First-principles data

Y3InN4 (R-3m, rhombohedral), -0.8% [0001] uniaxial strain | r²SCAN | elastic strain energy 0.937 meV atom⁻¹ | uniaxial stress (+ tensile, − compressive) -2.388 GPa
ScGe2SbTe5 (P3m1, trigonal) | rev-vdW-DF2 | volume 29.2 Å3/atom
PbCdS2 (R-3m) | LDA | conduction-band effective mass 0.22 m_e
ordered SrZr0.5Ti0.5O3 (P4mm, tetragonal) | rigid-ion Morse (force field) (remark: doubtful) | volume 13.3 Å3/atom
Sc2S2Se (I-4m2, tetragonal) | GGA-PBE | E_f -1.64 eV atom⁻¹
Mo3Mn3Sn2 (Pm, monoclinic) | LDA | calculated electronic band gap 0.00 eV
HfTaSe4, sheet, -2% biaxial strain in its plane | WC | electron work function 5.02 eV
ordered W0.5Mo0.5 (Ama2, orthorhombic) | GGA-PBEsol | a-axis length 5.000 Å | lattice parameter b 7.101 Å | unit-cell parameter c 7.103 Å | mass per unit volume 14.74 g cm⁻³ | average distance from each atom to its closest neighbor 2.579 Å | smallest first-neighbour distance of molybdenum 2.500 Å
CuIn2O4 (Fd-3m, cubic) | GGA-PBEsol | mass per unit volume 6.703 g cm⁻³ | average distance from each atom to its closest neighbor 2.059 Å | a-axis length 8.912 Å | average nearest-neighbor distance at the 4-coordinate Cu site 2.010 Å
TaW4CN4 (P-6m2, hexagonal), under biaxial strain of +1% in the (0001) plane | GGA-PBE | a-axis length 2.934 Å | unit-cell parameter c 14.30 Å | mass per unit volume 15.33 g cm⁻³ | average distance from each atom to its closest neighbor 2.208 Å | smallest first-neighbour distance of tantalum 2.234 Å | longest center-to-vertex distance in the Ta coordination polyhedron 2.234 Å
TiTaGe2Si2 (F222, orthorhombic), [010], [001] shear strain component = +4.5% | GGA-PBE | calculated electronic band gap 0.00 eV
B1 InN | GGA-PBE | longitudinal sound speed in the polycrystalline material 5.921 km/s | polycrystalline transverse sound velocity 3.409 km/s | Debye temperature (elastic) 479.9 K [expt.: InN (P63mc): Debye temperature 660 K (calorimetric, fit over narrow temperature range, heat capacity Debye fit)]
ordered Sn0.5Si1.5GeC (Pmm2, orthorhombic), under biaxial strain of +2.4% in the (001) plane | GFN1-xTB (tight binding) | volume 17.3 Å3/atom
CuAu-ordered GaAlAs2 (P-4m2) | PBE+D3(BJ) | conduction-band effective mass 0.15 m_e
In2Ga3N5 (R3m) | LDA | harmonic average of the effective mass of holes over crystal directions 0.234 m_e
CsGaOS (Pmm2, orthorhombic) | rSCAN | calculated E_g (direct) 0.790 eV
ZrSiC2 (P63mc), -2.4% biaxial strain in the (0001) plane | GGA-PBE | conduction-band effective mass 0.45 m_e
HfCr3N4 (Cmmm), on the lattice of HfTi3N4 | GGA-PBE | magnetic moment per atom 1.05 μB per atom
CdSnO3 (R32, rhombohedral), under biaxial strain of -3% in the (0001) plane | r²SCAN (remark: without LO-TO splitting) | top zone-centre optical mode 671 cm-1
SrC2N2S2 (C2/c, monoclinic), -1.6% [010] uniaxial strain | GGA-PBEsol | elastic strain energy 0.483 meV atom⁻¹ | uniaxial stress (+ tensile, − compressive) -0.474 GPa
Al2TeSe (R3m) | LDA | bulk modulus 29 GPa
vacancy-ordered double perovskite Cs2PtI6, under biaxial strain of -1.2% in the (001) plane | r²SCAN | elastic strain energy 0.729 meV atom⁻¹ | average in-plane stress (σ_xx + σ_yy)/2 (tensile > 0) -0.216 GPa
CdI2-type FeBr2 (P-3m1, trigonal), -2% [11-20] uniaxial strain | LDA | near-Fermi-level density of states (DOS, window half-width ≈ 0.2 eV) 0.980 states/eV per atom | average Fermi velocity 1.130 10⁵ m/s | spin polarisation of the electronic states near the Fermi level -99.99 % | maximum local spin moment 3.431 μ_B | elastic strain energy 2.001 meV atom⁻¹ | uniaxial stress (+ tensile, − compressive) -1.471 GPa [expt.: unstrained FeBr2 (CdI2-type, P-3m1): ordered moment 4.4 μB (for Fe)]
gamma-TiAl (P4/mmm) | GGA-PBEsol | near-Fermi-level density of states (DOS, window half-width ≈ 0.2 eV) 0.928 states/eV per atom | average Fermi velocity 3.608 10⁵ m/s | G_Hill 72.23 GPa | aggregate Young's modulus Y (VRH) 180.6 GPa | single-crystal elastic constant C11 207.9 GPa | single-crystal elastic constant C12 63.33 GPa [expt.: TiAl (L1_0 (gamma), P4/mmm): Young's modulus 174.1 GPa (polycrystal, 298 K, single-phase, composition off-stoichiometric, electropolished, tensile test); TiAl (γ, P4/mmm): shear modulus 75.7 GPa (298 K)]
Zr2CN (P4/mmm, tetragonal) | LDA | lowest Γ-point phonon frequency excluding acoustic modes (imaginary reported as negative) 219.3 cm-1
Cd4Al6O12S (I-43m, cubic) | PBE0@PBE | calculated electronic band gap 4.99 eV
CsCl (F-43m) | PET-MAD-S 1.6 (machine-learned potential) | energy relative to the rock-salt phase 123.6 meV atom⁻¹
Cd3SeTe2 (P3m1, trigonal), -1.2% [0001] uniaxial strain | PET-MAD-S 1.6 (machine-learned potential) | lowest Γ-point phonon frequency excluding acoustic modes (imaginary reported as negative) 17.83 cm-1
Zr5CuPb3 (P6_3/mcm, hexagonal) | EAM (force field) (remark: doubtful: it relaxed to a cell whose proportions differ from the given one's by over 8%) | volume 26.2 Å3/atom
Ga8Te3Se3S2 (Pm) | r2SCAN+D3(BJ) | volume 25.9 Å3/atom
Hg2Cd2S3Se (P3m1) | Stillinger-Weber (force field) | G_Hill 29.86 GPa | aggregate Young's modulus Y (VRH) 77.29 GPa | single-crystal elastic constant C11 104.8 GPa | single-crystal elastic constant C12 43.47 GPa | single-crystal elastic constant C13 39.32 GPa | single-crystal elastic constant C33 109.2 GPa
WMoO6 (Amm2), at 4.5 GPa | GGA-PBEsol (remark: doubtful) | conduction-band effective mass 0.42 m_e